With PBE+D3, we obtain for Ag3AuS2 (R32) a calculated bandgap of 1.07 eV.

With DFT (r2SCAN), we obtain for a neutral vacancy on the Al sublattice (V_Al) in CdZnAl4O8 (F-43m) (28-site supercell) an average outward movement of the atoms coordinating the defect site of 0.220 Å and a maximum host-atom displacement Δr_max of 0.293 Å.

Calculations on PdAu (R-3m) with rVV10 (remark: doubtful) yield a DOS within ~0.4 eV of EF of 0.655 states/eV per atom.

Calculations on α-quartz SiO2 (P3_221) with DFT (PBE) yield a V/N of 12.6 Å^3/atom. In the lab, SiO2 (P3221) shows a volume of 12.58 Å³/atom (298 K, diffraction).

Calculations on pseudobrookite MgTi2O5(001) surface (d_slab = 15.2 Å) with DFT (PBE) yield an ionization energy of 6.12 eV.

Calculations on La2Ni2In(100) surface (P4/mbm) (d_slab = 3.8 Å) with DFT (PBEsol) yield a WF of 2.48 eV.

Calculations on BaAg2As2(100) surface (I4/mmm) (d_slab = 4.5 Å) with DFT (PBE) (remark: doubtful) yield a DOS within ~0.2 eV of EF of 0.236 states/eV per atom.

With optB88-vdW, we obtain for the (11-20) surface of MgZr (R-3m) (10.6 Å film) a WF of 3.61 eV.

With DFT (PBEsol), we obtain for ZrSiC2(11-20) surface (R3m) (d_slab = 6.6 Å) an ionization energy of 3.65 eV.

With PBEsol+D3(BJ), we obtain for wurtzite GaP(11-20) surface (P6_3mc) (d_slab = 9.7 Å) a calculated lowest direct band-gap energy E_dir of 1.851 eV. Experiment gives GaP (wurtzite, P63mc) a band gap of 2.13 eV (nanostructure, 4 K).

Calculations on a neutral In vacancy in BiInO3 (R32) (30-atom cell) with AM05 yield a calculated widest band gap in the vicinity of the Fermi level of 1.051 eV and a calculated HOMO-LUMO gap of 0.000 eV.

Calculations on the (0001) surface of trigonal Te (P3121) (18.0 Å film) with PET-MAD-S 1.6 (machine-learned potential) (remark: doubtful: this method may have relaxed the cell to another structure than the given one) yield a surface energy γ of 0.51 J m⁻².

Calculations on a film, in (110) orientation, of RuNiAl2 (around 10 angstroms thick, outermost aluminum swapped out for copper) with DFT (r2SCAN) (remark: doubtful) yield a WF of 4.78 eV.

With HSEsol, we obtain for a substitutional Al impurity at the B site (Al_B) in a sheet of BSb (site fraction 1/16) (remark: doubtful: the step to a band edge, which was taken from another method's bands, may not hold here) an ionization energy of 5.25 eV.

Calculations on Mn substituting for Mo in gamma-MoC (P-6m2) (1 in 18) with DFT (PBEsol) yield a DOS within ~0.4 eV of EF of 0.218 states/eV per atom.

With PBEsol+D3(BJ), we obtain for GeSi2N4(100) surface (P2_1/m) (d_slab = 13.5 Å) (remark: doubtful: it includes the strain energy of another functional's geometry) a surface energy γ of 2.48 J m⁻².